{"compound": "Al2Ga3N2Sb3", "space_group": "Imm2", "method": "GGA-PBE", "average DOS within approximately ±0.2 eV of the Fermi level [states/eV per atom]": 0.152}
{"compound": "Ga2ScAlO6", "space_group": "P1", "system": "+1% biaxial strain in the (100) plane", "method": "DFT-LDA", "harmonic average of the effective mass of holes over crystal directions [m₀]": 3.726}
{"compound": "SnHfSr2O6", "space_group": "P4/mmm", "system": "P = 10 GPa", "method": "GGA-PBEsol", "theoretical VBM–CBM gap [eV]": 3.4}
{"compound": "wurtzite InP", "space_group": "P63mc", "method": "GGA-PBEsol", "Voigt–Reuss–Hill shear modulus [GPa]": 32.18, "E_Hill [GPa]": 83.33, "C11 [GPa]": 114.2, "C12 [GPa]": 49.81, "C13 [GPa]": 37.38, "measured": "InP (F-43m): shear modulus 34.3 GPa (isotropic average of measured elastic constants); InP (zincblende, F-43m): Young's modulus 93.8 GPa (isotropic polycrystal average)"}
{"compound": "Pt2In3", "space_group": "P-3m1", "method": "CHGNet 0.3.0 (machine-learned potential)", "lowest ω_opt(Γ) (< 0 if imaginary) [cm^-1]": 19.46}
{"compound": "Ti2SnSrO6", "space_group": "P4/mmm", "system": "P = 2 GPa", "method": "GGA-PBEsol", "remark": "doubtful", "harmonic average of the effective mass of holes over crystal directions [m₀]": 0.793}
{"compound": "AlB7As8", "space_group": "Pmm2", "method": "PET-MAD-S 1.6+D3(BJ) (machine-learned potential)", "remark": "without LO-TO splitting", "top zone-centre optical mode [cm^-1]": 951}
{"compound": "PbGa2H2", "space_group": "P-3m1", "method": "PET-OMat-S (machine-learned potential)", "Voigt–Reuss–Hill shear modulus [GPa]": 10.17, "E_Hill [GPa]": 28.12, "C11 [GPa]": 78.36, "C12 [GPa]": 50.17, "C13 [GPa]": 27.48, "C33 [GPa]": 37.16}
{"compound": "ReTaS4", "space_group": "P-6m2", "system": "at the lattice parameters of TaReSe4", "method": "rev-vdW-DF2", "average DOS within approximately ±0.2 eV of the Fermi level [states/eV per atom]": 0.667}
{"compound": "ZnCa2F6", "space_group": "Immm", "method": "GGA-PBEsol", "ΔE_f [eV per atom]": -3.3}
{"compound": "cubic trilithium antimonide", "method": "revPBE+D3(BJ)", "lowest ω_opt(Γ) (< 0 if imaginary) [cm^-1]": 227.2}
{"compound": "AlIr", "space_group": "Pm-3m", "system": "at the lattice parameters of NiAl", "method": "rev-vdW-DF2", "average DOS within approximately ±0.2 eV of the Fermi level [states/eV per atom]": 0.191, "average Fermi velocity [10⁵ m/s]": 5.608, "Voigt–Reuss–Hill shear modulus [GPa]": 163.9, "E_Hill [GPa]": 434.7, "C11 [GPa]": 568.7, "C12 [GPa]": 340.9}